Computed values

ordered Si0.5Ge2.5P4 (Pm); PBEsol; theoretical density 3.391 g/cm3; mean distance to the closest neighbouring atom 2.314 Å; a-axis length 9.694 Å; lattice parameter b 3.751 Å; cell length c 9.852 Å; β angle of the conventional unit cell 119.1 degrees
AlAg (C2/m); PBEsol; theoretical density 6.576 g/cm3; mean distance to the closest neighbouring atom 2.611 Å; a-axis length 12.79 Å; lattice parameter b 4.321 Å; cell length c 7.424 Å; β angle of the conventional unit cell 123.9 degrees
Mg10TlPb (C2); r²SCAN; theoretical density 3.942 g/cm3; mean distance to the closest neighbouring atom 3.160 Å; a-axis length 10.88 Å; lattice parameter b 5.533 Å; cell length c 9.571 Å; β angle of the conventional unit cell 106.8 degrees
KCdI3 (Pm-3m); r²SCAN; theoretical density 4.209 g/cm3; mean distance to the closest neighbouring atom 3.218 Å; a-axis length 5.944 Å; mean distance d_avg of the 6 nearest atoms from the Cd site 2.972 Å
Li3Cd (Fm-3m); PBEsol; theoretical density 3.127 g/cm3
CoPd3AgCd3 (P4mm); PBE; theoretical density 9.977 g/cm3; mean distance to the closest neighbouring atom 2.780 Å; a-axis length 4.185 Å; cell length c 7.825 Å; mean first-shell distance at the Pd site 2.841 Å
Ba2BiTaO6 (Fm-3m); LDA; theoretical density 8.252 g/cm3; mean distance to the closest neighbouring atom 2.202 Å; a-axis length 8.491 Å; mean distance d_avg of the 12 nearest atoms from the Ba site 3.006 Å
NiAs-type TiAs, starting from the NiAs-type structure; PBE; theoretical density 5.729 g/cm3; mean distance to the closest neighbouring atom 2.611 Å; a-axis length 3.671 Å; cell length c 6.100 Å; shortest interatomic distance involving Ti 2.611 Å [lab value: a = 3.64, c = 6.15 Å (β, NiAs type)]
Ti2AgCu (P4mm); PBEsol; theoretical density 7.348 g/cm3; mean distance to the closest neighbouring atom 2.659 Å; a-axis length 3.150 Å; cell length c 6.084 Å; mean distance d_avg of the 14 nearest atoms from the Ag site 2.884 Å
Sn2SeTe (P4/mmm); r²SCAN; theoretical density 6.160 g/cm3; mean distance to the closest neighbouring atom 3.104 Å; a-axis length 4.390 Å; cell length c 6.209 Å; mean distance d_avg of the 6 nearest atoms from the Sn site 3.104 Å
Ba10InAl10Sb (Pmm2); r²SCAN; theoretical density 4.348 g/cm3; mean distance to the closest neighbouring atom 3.176 Å; a-axis length 6.062 Å; lattice parameter b 11.25 Å; cell length c 10.53 Å; mean distance d_avg of the 5 nearest atoms from the Sb site 3.566 Å
MoPtTe4 (P-6m2); rVV10; theoretical density 8.213 g/cm3; mean distance to the closest neighbouring atom 2.772 Å; a-axis length 3.709 Å; cell length c 13.60 Å; mean distance d_avg of the 3 nearest atoms from the Te site 2.772 Å
Sn3TeSe5 (P3m1); PBE+D3(BJ); theoretical density 6.150 g/cm3; mean distance to the closest neighbouring atom 2.763 Å; a-axis length 3.869 Å; cell length c 18.30 Å; mean distance d_avg of the 6 nearest atoms from the Sn site 2.775 Å
PbSnO3 (C2/m); PBE; theoretical density 8.236 g/cm3; mean distance to the closest neighbouring atom 2.161 Å; a-axis length 13.14 Å; lattice parameter b 3.287 Å; cell length c 6.994 Å; β angle of the conventional unit cell 93.45 degrees [lab value: PbSnO3 (phase not stated): density 8.1 g/cm³]
NbP (F-43m); PBE; theoretical density 4.740 g/cm3; mean distance to the closest neighbouring atom 2.415 Å; a-axis length 5.578 Å; shortest interatomic distance involving Nb 2.415 Å [lab value: NbP (tetragonal, I41md): density 6.5 g/cm³ (298 K)]
BiSc2F9 (Cmmm); PBEsol; theoretical density 3.509 g/cm3; mean distance to the closest neighbouring atom 2.040 Å; a-axis length 5.901 Å; lattice parameter b 17.80 Å; cell length c 4.235 Å; mean distance d_avg of the 6 nearest atoms from the Bi site 2.218 Å
Pb3HfTi2O9 (P4/mmm); PBEsol; theoretical density 9.087 g/cm3; mean distance to the closest neighbouring atom 2.124 Å; a-axis length 4.000 Å; cell length c 11.88 Å; mean distance d_avg of the 6 nearest atoms from the Hf site 2.031 Å
ordered In0.2Ga0.8P (R3m); LDA; theoretical density 4.413 g/cm3; mean distance to the closest neighbouring atom 2.349 Å; a-axis length 3.875 Å; cell length c 47.62 Å; mean distance d_avg of the 4 nearest atoms from the P site 2.377 Å
ZrSn2S5Se (P3m1); r2SCAN+D3(BJ); theoretical density 4.473 g/cm3; mean distance to the closest neighbouring atom 2.585 Å; a-axis length 3.690 Å; cell length c 17.88 Å; mean distance d_avg of the 6 nearest atoms from the Zr site 2.567 Å
Al2GaN3 (Cm); PBEsol; theoretical density 4.261 g/cm3; mean distance to the closest neighbouring atom 1.899 Å; a-axis length 11.48 Å; lattice parameter b 3.136 Å; cell length c 7.419 Å; β angle of the conventional unit cell 104.8 degrees
AuYSeTe (P3m1), under 2 GPa pressure; PBE; theoretical density 6.981 g/cm3; mean distance to the closest neighbouring atom 2.753 Å; mean distance d_avg of the 4 nearest atoms from the Y site 2.858 Å
Li2Ge2O5 (Ccc2); PBEsol; theoretical density 3.496 g/cm3; mean distance to the closest neighbouring atom 1.780 Å; a-axis length 5.968 Å; lattice parameter b 15.33 Å; cell length c 4.967 Å; mean distance d_avg of the 4 nearest atoms from the Ge site 1.761 Å
ordered HfTa0.5Nb0.5N2 (P-6m2), P-6m2-type order, 40% pairs of dissimilar atoms; r²SCAN; theoretical density 12.91 g/cm3; mean distance to the closest neighbouring atom 2.221 Å
ordered Al0.5InGa0.5O3 (R3); PBE; theoretical density 6.241 g/cm3; mean distance to the closest neighbouring atom 1.995 Å; a-axis length 5.286 Å; cell length c 13.93 Å; mean distance d_avg of the 6 nearest atoms from the Al site 1.967 Å
NbWO4 (P-3m1); rev-vdW-DF2; theoretical density 7.901 g/cm3; mean distance to the closest neighbouring atom 2.061 Å; a-axis length 2.898 Å; cell length c 19.70 Å; mean distance d_avg of the 3 nearest atoms from the O site 2.062 Å
Bi (Im-3m); PBEsol; theoretical density 11.50 g/cm3; mean distance to the closest neighbouring atom 3.397 Å; a-axis length 3.923 Å; shortest interatomic distance involving Bi 3.397 Å [lab value: Bi (A7, R-3m): density 9.8 g/cm³ (293 K)]
Ga4S3Te3 (C2/m); r2SCAN+rVV10; theoretical density 5.239 g/cm3; mean distance to the closest neighbouring atom 2.473 Å; a-axis length 19.67 Å; lattice parameter b 3.646 Å; cell length c 6.762 Å; β angle of the conventional unit cell 97.84 degrees
MoP (Fm-3m); PBEsol; theoretical density 7.144 g/cm3; mean distance to the closest neighbouring atom 2.452 Å; a-axis length 4.905 Å; shortest interatomic distance involving Mo 2.452 Å [lab value: MoP (P-6m2): density 7.34 g/cm³]
CuYS2 (Pnma); PBE+D3(BJ); theoretical density 4.579 g/cm3; mean distance to the closest neighbouring atom 2.381 Å; a-axis length 5.655 Å; lattice parameter b 3.884 Å; cell length c 14.30 Å; mean distance d_avg of the 3 nearest atoms from the Y site 2.662 Å [lab value: a = 13.453, b = 3.981, c = 6.291 Å (diffraction, on the paper's own axes)]
Ge (I4/mmm); PBEsol; theoretical density 6.534 g/cm3; mean distance to the closest neighbouring atom 2.905 Å; a-axis length 3.565 Å; cell length c 2.905 Å; mean distance d_avg of the 14 nearest atoms from the Ge site 3.096 Å [lab value: Ge (Fd-3m): density 5.33 g/cm³ (300 K, intrinsic)]
Al, -2.4% biaxial strain parallel to (110); PBE; theoretical density 2.769 g/cm3; mean distance to the closest neighbouring atom 2.787 Å; minimum first-shell distance around Al 2.787 Å; maximum first-shell bond length around aluminum 2.947 Å; relative change in the (110) interplanar spacing 3.203 % [lab value: unstrained Al (Fm-3m): density 2.7 g/cm³ (cast)]
Ga3P2Sb (P3m1); PBEsol; theoretical density 4.779 g/cm3; mean distance to the closest neighbouring atom 2.396 Å; a-axis length 4.001 Å; cell length c 9.845 Å; mean distance d_avg of the 4 nearest atoms from the Ga site 2.457 Å